First-principles data

Calculations on PtCu (Cmmm) (at 12 GPa) with GGA-PBE yield a computed E_g of 0.00 eV.
With GGA-PBEsol, we obtain for Ga3AlAs4 (Pm) (+1% biaxial strain in the (001) plane) a cell volume per atom of 23.4 Å³/atom.
With GGA-PBEsol, we obtain for Zn4S3Se (P3m1) a cell volume per atom of 20.0 Å³/atom.
With LAK, we obtain for Ca2TiSnO6 (Fm-3m) (remark: doubtful) an average electron effective mass of 2.48 m_e.
Calculations on Na3LiS4 (P3m1) (+2% biaxial strain in the (0001) plane) with r²SCAN0 yield a computed minimum direct band gap of 3.419 eV.
Calculations on CsLaAl2Ge2 (Pmm2) (+1.2% biaxial strain in the (001) plane) with SevenNet-0 (machine-learned potential) yield a cell volume per atom of 27.6 Å³/atom.
With GGA-PBEsol, we obtain for TaNbP2 (Imm2) (-1% biaxial strain in the (010) plane) a longest P bond length in the first coordination shell of 2.515 angstrom and an out-of-plane strain ε_⊥ for the (010) orientation of 0.856 %.
Calculations on PtNi3Ge2Si2 (Pm) (+3.6% biaxial strain in the (100) plane) with GGA-PBEsol yield a cell volume per atom of 13.7 Å³/atom.
Calculations on TaNbS4 (P-3m1) (+1.2% uniaxial strain along [1-100]) with optB88-vdW yield a density of electronic states g(E) within roughly 0.4 eV on either side of the Fermi level of 0.485 states/eV per atom.
With GGA-PBE, we obtain for a freestanding sheet of HfSSe (+1.6% uniaxial strain along a shortest lattice vector) a strain energy of 2.338 meV/atom and a 2D uniaxial stress σ (positive in tension) of 1.185 N/m.
With GGA-PBE, we obtain for CsInOS (Pmm2) (remark: doubtful) a hole effective mass m_h* harmonically averaged over directions of 1.208 m_e.
Calculations on PtCoSi (Pm) with MACE-MPA-0 (machine-learned potential) yield an E_f of -0.48 eV per atom.
With SevenNet-0 (machine-learned potential), we obtain for Cd4HgZnS6 (Cm) (at 3 GPa) a cell volume per atom of 24.1 Å³/atom.
With GGA-PBEsol, we obtain for NaCl-type sodium bromide (remark: without LO-TO splitting) a highest Γ-point phonon frequency of 137 1/cm. In experiments on NaBr (Fm-3m), the highest zone-centre phonon is 135 cm⁻¹ (film, far-infrared transmission).
Calculations on Cs2LiFeF6 (P-3m1) with GGA-PBE yield a cell volume per atom of 18.3 Å³/atom.
With SCAN, we obtain for IrPtAgAl (P4mm) (on the lattice of CoPtAgAl) a density of electronic states g(E) within roughly 0.2 eV on either side of the Fermi level of 0.490 states/eV per atom and a mean Fermi velocity ⟨v_F⟩ of 5.556 10⁵ m/s.
With LDA, we obtain for cubic zirconium(IV) oxide (Fm-3m) a computed E_g of 3.37 eV. Experiment gives ZrO2 (Fm-3m) a band gap of 5.8 eV (cubic fluorite, indirect).
Calculations on HfNbCr2Mo4 (P4/mmm) with GGA-PBEsol yield an E_f of 0.06 eV per atom.
Calculations on Al2PAs (Cm) with GFN1-xTB (tight binding) yield a shear modulus (VRH average) of 33.65 GPa, a Hill-averaged Young's modulus of 86.78 GPa, an isotropic Poisson ratio (VRH) of 0.289, an empirical-model Hv of 5.082 GPa, a longitudinal acoustic velocity (polycrystalline average) of 6.058 km s⁻¹ and a polycrystalline shear wave velocity of 3.298 km s⁻¹.
With GGA-PBE, we obtain for Sc2Ru3Ni3C2 (P-4m2) (-2% biaxial strain in the (001) plane) a density of electronic states g(E) within roughly 0.2 eV on either side of the Fermi level of 0.630 states/eV per atom, a strain energy of 12.56 meV/atom and an average in-plane stress (tensile positive) of -8.195 GPa.
With PBE0@PBE, we obtain for SiGe3N4O2 (P1) a computed E_g of 5.32 eV.
Calculations on LiAgSe (P4/nmm) (-1% biaxial strain in the (001) plane) with revTPSS yield a cell volume per atom of 17.3 Å³/atom.
Calculations on TiAl (P4/nmm) (-1% uniaxial strain along [100]) with vdW-DF-cx yield a cell volume per atom of 16.3 Å³/atom.
Calculations on WMoS4 (P-6m2) with optB88-vdW (remark: without LO-TO splitting) yield a highest Γ-point phonon frequency of 451 1/cm.